Calculated properties

formula & symmetry & theory & theoretical band gap E$_g$ [eV] & measured \\
\hline
Bi2Ga4O9 & Pbam & r²SCANh & 4.19 & band gap = 2.75 eV (powder) \\
CrHfSi & Pnma, no. 62 & LDA & 0.00 & - \\